Sr₂ZnO₃ (Immm), S-for-O substitution (next to 1 Zn), 1 out of 15 by BLYP+D3 (remark: doubtful: it includes the strain energy of another functional's geometry) => substitution energy 2.43 eV
Zr₂Pd₃PtSi₄ (C222) by MACE-MPA-0 (machine-learned potential) => average volume per atom 15.8 Å3/atom
Ni2AuCu (I-4m2) by MACE-MPA-0 (machine-learned potential) => GH 55.56 GPa, E_Hill 148.8 GPa, elastic constant C11 188.4 GPa, elastic constant C12 136.4 GPa, elastic constant C13 133.4 GPa, elastic constant C33 204.5 GPa
NbRhAl₂ (1 1 0) surface (P4/mmm), slab thickness = 10.4 Å by r²SCAN+D3(BJ)-ATM => γ_surf 2.29 J/m2
Sr₈Pt₄Cu₁₂PbAs₁₅ (I4̄m2) by HSE06 => D(E) averaged from about 0.4 eV below to about 0.4 eV above EF 0.308 states/eV per atom
MoPt9In2 (P4/mmm), neutral Pt vacancy (site 3 of 4), 24-atom cell, from the pure elements by TPSS (remark: doubtful: it includes the strain energy of another functional's geometry) => energy of formation 1.38 eV
wurtzite ZnTe (P63mc), Pb substituting for Zn, 1 in 18 by r2SCAN => lattice parameter a 4.353 Å, unit cell dimension c 7.185 Å, avg. dopant–NN distance (4 neighbors) 3.050 Å, change in cell volume per atom 3.089 %
H₂CuFe₂As₂O₁₀ (P1̄), neutral O vacancy (next to 1 H), 34 atoms/cell by r2SCAN (remark: not the ground state; doubtful: the cells may be in different spin or electronic states, so their differences needn't come from the stated change) => total spin magnetic moment of the cell 20 μ_B
Mg₃Y₃IrCuZn (P3) by r²SCAN+SOC => D(E) averaged from about 0.4 eV below to about 0.4 eV above EF 0.733 states/eV per atom
Y₅ScNi₂Zn₄ (C2/m) by MACE-MPA-0 (machine-learned potential) => θD from the mean sound velocity 284.3 K
low-temperature monoclinic BiPO₄, Si-for-P substitution, 12.5% Si substitution by r²SCAN+D4 (remark: doubtful: the cells may be in different spin or electronic states, so their differences needn't come from the stated change) => calculated largest eigenvalue gap in the neighborhood of the Fermi level 4.455 eV; vs measured: BiPO4 (P21/c): optical gap = 3.8 eV (from a Tauc plot for an indirect gap, at an unstated temperature, by diffuse reflectance, on a powder)
Bi₂In₃SbTe₉, 2D sheet by HSE06 (remark: doubtful) => E_vac − E_VBM 5.59 eV